DFT results

Within HSE06 hybrid DFT, Fr2Tl2I3Br (Pm, monoclinic) (uniaxially strained by -1% along [001]) is found to have a theoretical min. direct gap of 3.783 eV. Within HSEsol+SOC, MgZrPdZn (F-43m, cubic) is found to have a theoretical energy band gap of 0.00 eV. PtSe2Br6 (P-1, triclinic) was studied in rVV10 (remark: doubtful), where its cell parameter a equals 4.687 angstrom and its unit-cell parameter b equals 7.026 angstrom. Cd2Zn5O7 (R3m) was studied in r2SCAN meta-GGA, where its average volume per atom equals 12.9 Å³ per atom. Within PET-OMat-S (machine-learned potential), α-ZnP2 (P43212) (+3% biaxial strain in the (001) plane, other dimensions held) is found to have a strain-induced change in total energy of 16.97 meV per atom and a mean in-plane stress (negative in compression) of 4.187 GPa. Within r2SCAN meta-GGA, TaAlB4 (P6/mmm, hexagonal) is found to have a formation energy of -0.37 eV atom⁻¹. Within GFN1-xTB (tight binding), In6PAs5 (C222, orthorhombic) (remark: without LO-TO splitting) is found to have a highest-frequency Γ mode without LO–TO splitting of 326 cm-1. Within PET-OMat-S (machine-learned potential), CsNdS2 (P6_3/mmc, hexagonal) (external pressure of 3 GPa) is found to have an average volume per atom of 29.5 Å³ per atom. KLaO2 (R-3m) was studied in HSE06 hybrid DFT, where its theoretical energy band gap equals 5.27 eV. Within r2SCAN meta-GGA, zinc-blende InP (uniaxially strained by +0.8% along [110]) (remark: without LO-TO splitting) is found to have a highest-frequency Γ mode without LO–TO splitting of 296 cm-1. Measurements on unstrained InP (zinc blende, F-43m) find a highest zone-centre phonon of 305 cm⁻¹ (single crystal, 300 K, Raman scattering). Within r2SCAN meta-GGA, Ga4Bi2AsSb (P3m1, trigonal) is found to have an average volume per atom of 28.8 Å³ per atom. Within DD-r2SCANH, RbLiCaSe2 (I-4m2, tetragonal) is found to have a theoretical min. direct gap of 4.772 eV. Within r2SCAN+D3(BJ)-ATM, Ba2Sn3O8 (C2/m, monoclinic) is found to have a reciprocal of the direction-averaged inverse hole effective mass of 2.125 mₑ. Hf2TaNbSiGe (C2/c, monoclinic) was studied in OFR2, where its DOS within ~0.4 eV of EF equals 0.483 states/eV per atom. WCuAl2 (P4/mmm) was studied in HSE06 hybrid DFT, where its theoretical energy band gap equals 0.00 eV. Within r2SCAN meta-GGA, AlBAsSb (Pmm2, orthorhombic) is found to have a DOS within ~0.2 eV of EF of 0.034 states/eV per atom. Within r2SCAN+D3(BJ)-ATM, Cs2KMoBrF5 (I4mm) (+3% biaxial strain in the (001) plane) is found to have an average volume per atom of 24.3 Å³ per atom. CoPd7 (Fm-3m, cubic) was studied in r2SCAN meta-GGA, where its maximum spin magnetic moment on a single atom equals 2.384 Bohr magnetons, its ν (Hill average) equals 0.338, its polycrystalline P-wave velocity equals 4.866 km s⁻¹, its transverse wave speed cT in a polycrystalline solid equals 2.407 km s⁻¹ and its Debye temperature from elastic constants equals 328.9 K. Within r2SCAN meta-GGA, RbPtO6Cl (P312, trigonal) (uniaxially strained by +0.5% along [0001]) is found to have an avg. transverse strain εT of -0.026 %. Within optB88-vdW, Hf2GaC (P63/mmc) is found to have a formation energy of -0.84 eV atom⁻¹. Within HSE06 hybrid DFT, Rb2MgCl4 (I4/mmm, tetragonal) is found to have a theoretical energy band gap of 6.24 eV. Ba4SbTe2Cl (I4/mmm, tetragonal) was studied in PET-MAD-S 1.6 (machine-learned potential), where its elastic tensor component C44 equals 12.05 GPa, its ν (Hill average) equals 0.237, its polycrystalline P-wave velocity equals 3.291 km s⁻¹, its transverse wave speed cT in a polycrystalline solid equals 1.931 km s⁻¹ and its Debye temperature from elastic constants equals 182.8 K. Within HSE06 hybrid DFT, Ba6AlGaO10 (I-42m, tetragonal) is found to have a theoretical energy band gap of 0.00 eV. Within HSE06 hybrid DFT, SrTiIrGa (F-43m, cubic) is found to have a mass density of 9.239 g/cc, a mean NN distance of 2.852 angstrom, a cell parameter a of 6.586 angstrom and a mean distance d_avg of the 8 nearest atoms from the Sr site of 2.852 angstrom.